As measured, KNO3 (R3m) at ambient pressure has a = 5.47, c = 8.992 Å (single crystal, 298 K, single-crystal X-ray diffraction). As measured, KNO3 (saltpeter, Pnma) at ambient pressure has a density of 2.11 g/cm³ (283.8 K). When KNO3 (R3m) (at 16 GPa) is calculated with PBEsol, the unit-cell parameter a is 5.111 angstrom, the c-axis lattice parameter is 6.874 angstrom, the density ρ is 3.239 g/cm³, the average nearest-neighbor distance is 1.508 angstrom, the shortest O–neighbor distance in the first coordination shell is 1.250 angstrom and the distance from O to its farthest first-shell neighbor is 1.250 angstrom. When 2H-MoSSe (P63mc) (+1% biaxial strain in the (0001) plane) is calculated with rev-vdW-DF2, the unit-cell parameter a is 3.266 angstrom, the c-axis lattice parameter is 12.59 angstrom, the density ρ is 5.911 g/cm³, the average nearest-neighbor distance is 2.463 angstrom, the shortest Se–neighbor distance in the first coordination shell is 2.541 angstrom and the distance from Se to its farthest first-shell neighbor is 2.541 angstrom. Experiment gives PdTe2 (P-3m1) a = 4.037, c = 5.132 Å (merenskyite) and a density of 8.33 g/cm³ (Cd(OH)2 (C6) type, single crystal, pycnometry). We ran PBEsol on 1T-PdTe2 and found that its unit-cell parameter a is 4.039 angstrom, its c-axis lattice parameter is 5.074 angstrom, its density ρ is 8.377 g/cm³, its average nearest-neighbor distance is 2.697 angstrom, its shortest Pd–neighbor distance in the first coordination shell is 2.697 angstrom and its distance from Pd to its farthest first-shell neighbor is 2.697 angstrom. As measured, Pd (Fm-3m) has a = 3.88 Å and a density of 12.02 g/cm³ (cubic, 293 K). When fcc Pd is calculated with PBEsol, the unit-cell parameter a is 3.873 angstrom, the density ρ is 12.17 g/cm³, the average nearest-neighbor distance is 2.739 angstrom and the average distance from Pd to its 12 nearest neighbors is 2.739 angstrom. In experiments on GaSb (F-43m), a = 6.09 Å (single crystal, 300 K) and the density is 5.61 g/cm³ (300 K). We ran PBEsol on zinc-blende GaSb (F-43m) and found that its unit-cell parameter a is 6.113 angstrom, its density ρ is 5.568 g/cm³, its average nearest-neighbor distance is 2.647 angstrom and its average distance from Sb to its 4 nearest neighbors is 2.647 angstrom. When ordered Ge0.5Si0.5C (P-4m2) is calculated with PBEsol, the unit-cell parameter a is 3.155 angstrom, the c-axis lattice parameter is 4.452 angstrom, the density ρ is 4.673 g/cm³, the average nearest-neighbor distance is 1.914 angstrom, the shortest C–neighbor distance in the first coordination shell is 1.897 angstrom and the distance from C to its farthest first-shell neighbor is 1.966 angstrom. Experiment gives unstrained LaIrSi3 (I4mm) a = 4.282, c = 9.838 Å (diffraction). When LaIrSi3 (I4mm) (+2% biaxial strain in the (001) plane) is calculated with PBEsol, the unit-cell parameter a is 4.340 angstrom, the c-axis lattice parameter is 9.662 angstrom, the density ρ is 7.580 g/cm³, the average nearest-neighbor distance is 2.539 angstrom, the shortest Si–neighbor distance in the first coordination shell is 2.363 angstrom and the distance from Si to its farthest first-shell neighbor is 2.608 angstrom. Measurements on unstrained B6O (R-3m) find a = 5.374, c = 12.331 Å (diffraction) and a density of 2.601 g/cm³. We ran PBEsol on α-B6O (ε_biax = -1% in the (0001) plane) and found that its unit-cell parameter a is 5.317 angstrom, its c-axis lattice parameter is 12.29 angstrom, its density ρ is 2.678 g/cm³, its average nearest-neighbor distance is 1.565 angstrom, its shortest O–neighbor distance in the first coordination shell is 1.473 angstrom and its distance from O to its farthest first-shell neighbor is 1.473 angstrom. We ran PBEsol on ordered ZnS0.5Se0.5 (P3m1) (ε_biax = -1% in the (0001) plane) and found that its unit-cell parameter a is 3.836 angstrom, its c-axis lattice parameter is 6.411 angstrom, its density ρ is 4.915 g/cm³, its average nearest-neighbor distance is 2.339 angstrom, its shortest Se–neighbor distance in the first coordination shell is 2.398 angstrom and its distance from Se to its farthest first-shell neighbor is 2.439 angstrom. When MgZnSe2 (R-3m) (-1.2% uniaxial strain along [0001]) is calculated with PBEsol, the unit-cell parameter a is 3.804 angstrom, the c-axis lattice parameter is 18.36 angstrom, the density ρ is 5.360 g/cm³, the average nearest-neighbor distance is 2.659 angstrom, the shortest Mg–neighbor distance in the first coordination shell is 2.714 angstrom and the distance from Mg to its farthest first-shell neighbor is 2.714 angstrom. We ran PBEsol on InCu2Sb (P-6m2) and found that its unit-cell parameter a is 4.116 angstrom, its c-axis lattice parameter is 4.990 angstrom, its density ρ is 8.250 g/cm³ and its average nearest-neighbor distance is 2.579 angstrom. As measured, KBiS2 (R-3m) has a = 4.13, c = 22.095 Å (293 K, synchrotron powder diffraction). When α-NaFeO2-type KBiS2 is calculated with PBEsol, the unit-cell parameter a is 4.090 angstrom, the c-axis lattice parameter is 22.03 angstrom, the density ρ is 4.873 g/cm³ and the average nearest-neighbor distance is 2.916 angstrom.